[PET-OMAD-S (machine-learned potential)] L12 ZrIr3, P = 2 GPa: mean atomic volume = 15.1 Å3/atom [expt.: ZrIr3 (Pm-3m) at ambient pressure: volume = 15.33 Å³/atom (diffraction)]
[DFT-r2SCAN] cubic GeTiO3: enthalpy of formation = -2.15 eV atom⁻¹
[DFT-r2SCAN] SrTlO6I in #149, uniaxial strain ε = -3% along [1-100]: calculated VBM–CBM gap = 2.24 eV
[DFT-r2SCAN] Y2PdMn3In4 in #115: enthalpy of formation = -0.29 eV atom⁻¹
[DFT-r2SCAN] CaIn2Te4 in I422, -1.5% biaxial strain in the (001) plane: calculated smallest direct gap = 1.204 eV
[r2SCAN+rVV10] Pb4HgSe5 in #139: calculated VBM–CBM gap = 0.00 eV
[DFT (LDA)] Ta4AlGa in #65: mean atomic volume = 16.5 Å3/atom
[MACE-MPA-0 (machine-learned potential)] Mn2Hg2SeTe3 in #156 (remark: without LO-TO splitting): maximum zone-center phonon frequency (no LO-TO splitting) = 172 cm⁻¹